DFT results

- Nb5MoCo4 (P4/mmm), -1.5% biaxial strain in the (001) plane, other dimensions held: TM electronic density of states near the Fermi level (within about 0.2 eV) 1.133 states/eV per atom
- Co7Cu5 (#156): optB86b-vdW electronic density of states near the Fermi level (within about 0.4 eV) 0.886 states/eV per atom, electron spin polarization in an energy window around EF -53.32 %, largest local magnetic moment (spin contribution) 1.591 μB
- AlO4V (#141), in the ScVO4 lattice: GGA-PBEsol strong-absorption edge at α = 10 × 10⁴ cm⁻¹ 2.949 eV, reflectance at 589 nm 20.70 %, optical constant n at 589 nm 2.670, imaginary part of the refractive index at 589 nm 0.000, optical constant n at 193 nm 1.857, imaginary part of the refractive index at 193 nm 1.258
- AgBi2Pd9 (#123): PET-MAD-S 1.6 (machine-learned potential) C44 54.41 GPa, νH 0.356, longitudinal wave velocity of the polycrystalline aggregate 3.973 km/s, S-wave velocity of the polycrystalline material 1.876 km/s, θD from the mean sound velocity 245.9 K
- C19H14F6N2 (P-1), at 1 GPa: HSE06+D3 calculated band-gap energy 2.6 eV
- CdCs2Se3SnTe (#4): r²SCAN+D3(BJ)-ATM (remark: doubtful: it includes the strain energy of another functional's geometry) relative energy E_rel (reference: Cm ordering) -2.413 meV atom⁻¹
- C14H24Si2 (#12), at 2 GPa: r²SCAN+D3(BJ) mean atomic volume 8 Å^3/atom [measured: C14H24Si2 (C2/m) at ambient pressure: volume = 10.27 Å³/atom (173 K, diffraction)]
- CuPtScZn (#216): HSE calculated band-gap energy 0.0 eV
- MoNb10 (#12), at 2 GPa: HSE electronic density of states near the Fermi level (within about 0.4 eV) 0.997 states/eV per atom
- Pt3Rb2S4 (#69), (001)-plane biaxial strain: -1%: LDA orientationally averaged effective hole mass (harmonic average) 0.813 m_e, energy difference ΔE with respect to the unstrained lattice 1.494 meV atom⁻¹, average in-plane stress (tensile positive) -1.025 GPa
- AsCaGaO (#186), +1.5% shear deformation between [0001] and [1-100]: HISS calculated smallest valence-to-conduction band gap at the same k-point 3.048 eV, orientationally averaged effective hole mass (harmonic average) 0.240 m_e, energy difference ΔE with respect to the unstrained lattice 0.421 meV atom⁻¹, shear stress 0.471 GPa
- NbS2 (#136): HSE calculated band-gap energy 0.0 eV [measured: NbS2 (P63/mmc): band gap = 0 eV (a metal, no gap)]
- Sc2AlSb (Cmcm): MACE-MPA-0 (machine-learned potential) mean atomic volume 24 Å^3/atom
- BiCa2O6Ta (#225): GGA-PBEsol enthalpy of formation -2.3 eV atom⁻¹
- HgPb4S5 (#79): PET-OMAD-S (machine-learned potential) wavenumber of the lowest-lying optical phonon at the Brillouin zone centre (negative if imaginary) -45.57 cm-1
- NiAs-type ScTe: MS1 electronic density of states near the Fermi level (within about 0.2 eV) 0.731 states/eV per atom
- CoCu2Ni3 (#156): GGA-PBEsol magnetic moment per atom 0.5 μB/atom
- Ag2BePbSe4 (#82): MACE-MPA-0 (machine-learned potential) mean atomic volume 26 Å^3/atom
- Cs3FO4Se (#140): GGA-PBEsol CBM effective mass 0.53 m_e
- TeZn (#181), at 6 GPa: GGA-PBEsol orientationally averaged effective hole mass (harmonic average) 0.186 m_e [measured: TeZn (zincblende, F-43m) at ambient pressure: hole mass = 0.65 m_e]
- As2PbSb2SnZn2 (#40): PET-OMAD-S (machine-learned potential) enthalpy of formation 0.0 eV atom⁻¹
- Al2Ca2Te5 (#164), (0001)-plane biaxial strain: -0.8%: r²SCAN+D3(BJ) mean atomic volume 32 Å^3/atom
- Mn2Fe3Co2 (Cm), +3.6% shear strain between [010] and [001]: GGA-PBEsol electronic density of states near the Fermi level (within about 0.2 eV) 1.504 states/eV per atom, electron spin polarization in an energy window around EF 13.23 %, largest local magnetic moment (spin contribution) 2.259 μB, energy difference ΔE with respect to the unstrained lattice 3.615 meV atom⁻¹, shear stress 2.977 GPa
- D022 Al3Nb (#139), (110)-plane biaxial strain: +2%: r²SCAN lattice strain Δd/d0 of the (110) planes -0.474 %
- NbW3Se6Te2 (P-6m2), -1.6% uniaxial strain along [1-100]: PBEsol+DMFT highest long-lived on-site d-electron moment in the paramagnetic (PM) phase 0.247 μB, maximum instantaneous local moment of a d shell 1.755 μB, m*/m_band 1.128
- Cd5PbS5Te (#156): GGA-PBEsol mean atomic volume 28 Å^3/atom
- BiP3Sc4 (#221): SOGGA11 (remark: without LO-TO splitting) highest Γ-point phonon frequency 318 cm-1
- HfO4Si (#65), (010)-plane biaxial strain: +2.4%: mBJ CBM effective mass 0.55 m_e
- CaMgO8Y2 (#8): LDA (remark: doubtful: it includes the strain energy of another functional's geometry) enthalpy of formation -2.8 eV atom⁻¹
- Ga3Al5As3Sb5 (R3m): PET-OMat-S (machine-learned potential) (remark: without LO-TO splitting) highest Γ-point phonon frequency 352 cm-1
- BaVF6 (R-3m): ωB97X calculated band-gap energy 8.9 eV
- AsB2Sb (#8), +1% uniaxial strain parallel to [100]: r²SCAN-L mean atomic volume 16 Å^3/atom